Computed values

RhPt2Zn [I-4m2, No. 119]
functional: r2SCAN meta-GGA
resistivity from phonons at 300 K (in the basal plane): 54.88 μΩ cm
resistivity from phonons at 300 K (along c): 89.94 μΩ cm
electron-phonon coupling constant λ: 1.153
electrons' mean free path at 300 K: 2.176 nm

TiPtPdZn [I-4m2, No. 119], at the lattice parameters of ScPtPdZn
functional: r2SCAN meta-GGA
resistivity from phonons at 300 K (in the basal plane): 58.91 μΩ cm
resistivity from phonons at 300 K (along c): 79.28 μΩ cm
electron-phonon coupling constant λ: 0.316
electrons' mean free path at 300 K: 5.171 nm

HfWGe2Si2 [P4mm, No. 99], at the lattice parameters of NbWGe2Si2
functional: DFT (PBEsol)
resistivity from phonons at 300 K (in the basal plane): 16.51 μΩ cm
resistivity from phonons at 300 K (along c): 24.59 μΩ cm
electron-phonon coupling constant λ: 0.411
electrons' mean free path at 300 K: 10.39 nm

ordered YTiGe0.5Si0.5 [P4mm, No. 99]
functional: r2SCAN meta-GGA
resistivity from phonons at 300 K (in the basal plane): 55.97 μΩ cm
resistivity from phonons at 300 K (along c): 114.0 μΩ cm
electron-phonon coupling constant λ: 0.321
electrons' mean free path at 300 K: 3.355 nm

TiIr2Zn [P4/mmm, No. 123]
functional: r2SCAN meta-GGA
resistivity from phonons at 300 K (in the basal plane): 13.24 μΩ cm
resistivity from phonons at 300 K (along c): 6.994 μΩ cm
electron-phonon coupling constant λ: 0.079
electrons' mean free path at 300 K: 42.35 nm

SrAgCu2 [R-3m, No. 166]
functional: r2SCAN meta-GGA
resistivity from phonons at 300 K (in the basal plane): 9.350 μΩ cm
resistivity from phonons at 300 K (along c): 39.81 μΩ cm
electron-phonon coupling constant λ: 0.345
electrons' mean free path at 300 K: 11.69 nm

ScZrSnC [P-6m2, No. 187]
functional: r2SCAN meta-GGA
resistivity from phonons at 300 K (in the basal plane): 16.11 μΩ cm
resistivity from phonons at 300 K (along c): 89.54 μΩ cm
electron-phonon coupling constant λ: 0.295
electrons' mean free path at 300 K: 9.224 nm

Ta2Nb2C3 [R3m, No. 160]
functional: r2SCAN meta-GGA
remark: doubtful
resistivity from phonons at 300 K (in the basal plane): 71.09 μΩ cm
resistivity from phonons at 300 K (along c): 92.62 μΩ cm
electron-phonon coupling constant λ: 0.416
electrons' mean free path at 300 K: 5.782 nm

MgAgCu2 [P4/mmm, No. 123], at the lattice parameters of MgRhCu2
functional: DFT (PBEsol)
resistivity from phonons at 300 K (in the basal plane): 2.908 μΩ cm
resistivity from phonons at 300 K (along c): 3.387 μΩ cm
electron-phonon coupling constant λ: 0.177
electrons' mean free path at 300 K: 25.46 nm

Ru2GaAl [P4/mmm], on the lattice of Co2GaAl
functional: DFT (PBEsol)
resistivity from phonons at 300 K (in the basal plane): 4.893 μΩ cm
resistivity from phonons at 300 K (along c): 4.979 μΩ cm
electron-phonon coupling constant λ: 0.288
electrons' mean free path at 300 K: 11.77 nm

molybdenum (Mo), uniaxial strain ∥ [001]: +1.5%
functional: DFT (PBEsol)
resistivity from phonons at 300 K (in the basal plane): 5.470 μΩ cm
resistivity from phonons at 300 K (along c): 5.526 μΩ cm
electron-phonon coupling constant λ: 0.435
electrons' mean free path at 300 K: 12.40 nm
measured: unstrained Mo (Im-3m): resistivity 5.2 μΩ cm (bulk); unstrained Mo (bcc, Im-3m): resistivity 5.2 μΩ cm (273 K), electron–phonon coupling constant 0.41 (by McMillan's formula, from McMillan equation with mu* = 0.13)

SrPt3Zn2 [P6/mmm, No. 191]
functional: r2SCAN meta-GGA
resistivity from phonons at 300 K (in the basal plane): 21.53 μΩ cm
resistivity from phonons at 300 K (along c): 4.861 μΩ cm
electron-phonon coupling constant λ: 0.282
electrons' mean free path at 300 K: 13.82 nm

Ta2CoAl3 [R-3m, No. 166]
functional: r2SCAN meta-GGA
resistivity from phonons at 300 K (in the basal plane): 44.08 μΩ cm
resistivity from phonons at 300 K (along c): 33.50 μΩ cm
electron-phonon coupling constant λ: 0.386
electrons' mean free path at 300 K: 3.776 nm

Ti4TaW3Al2 [P4mm, No. 99]
functional: r2SCAN meta-GGA
resistivity from phonons at 300 K (in the basal plane): 27.15 μΩ cm
resistivity from phonons at 300 K (along c): 376.9 μΩ cm
electron-phonon coupling constant λ: 0.600
electrons' mean free path at 300 K: 3.306 nm

SrPdRuGe2 [I-4m2, No. 119]
functional: r2SCAN meta-GGA
resistivity from phonons at 300 K (in the basal plane): 21.91 μΩ cm
resistivity from phonons at 300 K (along c): 13.48 μΩ cm
electron-phonon coupling constant λ: 0.224
electrons' mean free path at 300 K: 12.02 nm

LaRhP [I41md, No. 109]
functional: DFT (PBEsol)
resistivity from phonons at 300 K (in the basal plane): 75.48 μΩ cm
resistivity from phonons at 300 K (along c): 100.8 μΩ cm
electron-phonon coupling constant λ: 0.644
electrons' mean free path at 300 K: 2.616 nm
measured: electron–phonon coupling constant 0.52 (by McMillan's formula, review quoting the group's 2014 measurements)

YTiPO [P4/nmm, No. 129], at the lattice parameters of YRuPO
functional: DFT (PBEsol)
resistivity from phonons at 300 K (in the basal plane): 25.54 μΩ cm
resistivity from phonons at 300 K (along c): 731.6 μΩ cm
electron-phonon coupling constant λ: 0.454
electrons' mean free path at 300 K: 5.711 nm

SrCaAuGa [R3m, No. 160], at the lattice parameters of SrCaRhGa
functional: r2SCAN meta-GGA
resistivity from phonons at 300 K (in the basal plane): 38.90 μΩ cm
resistivity from phonons at 300 K (along c): 93.42 μΩ cm
electron-phonon coupling constant λ: 0.677
electrons' mean free path at 300 K: 3.689 nm

CaY2Al9 [R-3m, No. 166]
functional: r2SCAN meta-GGA
resistivity from phonons at 300 K (in the basal plane): 32.17 μΩ cm
resistivity from phonons at 300 K (along c): 36.73 μΩ cm
electron-phonon coupling constant λ: 0.357
electrons' mean free path at 300 K: 6.957 nm

SrPdGa3 [I4mm, No. 107]
functional: r2SCAN meta-GGA
resistivity from phonons at 300 K (in the basal plane): 15.55 μΩ cm
resistivity from phonons at 300 K (along c): 19.85 μΩ cm
electron-phonon coupling constant λ: 0.493
electrons' mean free path at 300 K: 7.926 nm

Mo4C3 [R3m]
functional: r2SCAN meta-GGA
resistivity from phonons at 300 K (in the basal plane): 38.88 μΩ cm
resistivity from phonons at 300 K (along c): 173.2 μΩ cm
electron-phonon coupling constant λ: 0.742
electrons' mean free path at 300 K: 2.453 nm

NbVW [P4/nmm, No. 129]
functional: r2SCAN meta-GGA
resistivity from phonons at 300 K (in the basal plane): 14.96 μΩ cm
resistivity from phonons at 300 K (along c): 38.05 μΩ cm
electron-phonon coupling constant λ: 0.785
electrons' mean free path at 300 K: 4.095 nm

CsCl-type ruthenium monoaluminide, uniaxial strain ∥ [001]: -3.6%
functional: DFT (PBEsol)
resistivity from phonons at 300 K (in the basal plane): 6.482 μΩ cm
resistivity from phonons at 300 K (along c): 6.036 μΩ cm
electron-phonon coupling constant λ: 0.356
electrons' mean free path at 300 K: 9.346 nm
measured: unstrained RuAl (Pm-3m): resistivity 14.3 μΩ cm (polycrystal, 300 K, van der Pauw)

Zr2WSi2 [P4/mbm, No. 127]
functional: r2SCAN meta-GGA
resistivity from phonons at 300 K (in the basal plane): 43.32 μΩ cm
resistivity from phonons at 300 K (along c): 52.65 μΩ cm
electron-phonon coupling constant λ: 0.258
electrons' mean free path at 300 K: 8.081 nm

Zr2AuCd [P4mm, No. 99]
functional: r2SCAN meta-GGA
resistivity from phonons at 300 K (in the basal plane): 16.32 μΩ cm
resistivity from phonons at 300 K (along c): 58.24 μΩ cm
electron-phonon coupling constant λ: 0.215
electrons' mean free path at 300 K: 11.46 nm

Mg3Cu2 [P-3m1, No. 164]
functional: r2SCAN meta-GGA
resistivity from phonons at 300 K (in the basal plane): 7.372 μΩ cm
resistivity from phonons at 300 K (along c): 7.615 μΩ cm
electron-phonon coupling constant λ: 0.349
electrons' mean free path at 300 K: 12.74 nm

NbCoSi [P4/nmm, No. 129]
functional: r2SCAN meta-GGA
resistivity from phonons at 300 K (in the basal plane): 23.90 μΩ cm
resistivity from phonons at 300 K (along c): 33.07 μΩ cm
electron-phonon coupling constant λ: 0.176
electrons' mean free path at 300 K: 9.401 nm

Sc3O [P6322]
functional: r2SCAN meta-GGA
resistivity from phonons at 300 K (in the basal plane): 243.2 μΩ cm
resistivity from phonons at 300 K (along c): 49.63 μΩ cm
electron-phonon coupling constant λ: 0.558
electrons' mean free path at 300 K: 1.650 nm

SrIrZn [P-6m2, No. 187]
functional: r2SCAN meta-GGA
resistivity from phonons at 300 K (in the basal plane): 5.621 μΩ cm
resistivity from phonons at 300 K (along c): 27.39 μΩ cm
electron-phonon coupling constant λ: 0.142
electrons' mean free path at 300 K: 23.46 nm

WNb [P42/mmc, No. 131]
functional: r2SCAN meta-GGA
resistivity from phonons at 300 K (in the basal plane): 51.84 μΩ cm
resistivity from phonons at 300 K (along c): 64.56 μΩ cm
electron-phonon coupling constant λ: 0.719
electrons' mean free path at 300 K: 2.366 nm

Ta2PtAl3 [P63/mmc, No. 194], at the lattice parameters of Ta2NiAl3
functional: DFT (PBEsol)
resistivity from phonons at 300 K (in the basal plane): 23.51 μΩ cm
resistivity from phonons at 300 K (along c): 6.920 μΩ cm
electron-phonon coupling constant λ: 0.121
electrons' mean free path at 300 K: 19.81 nm

Sc2PdRh [P4/mmm, No. 123]
functional: r2SCAN meta-GGA
resistivity from phonons at 300 K (in the basal plane): 10.60 μΩ cm
resistivity from phonons at 300 K (along c): 6.166 μΩ cm
electron-phonon coupling constant λ: 0.199
electrons' mean free path at 300 K: 13.70 nm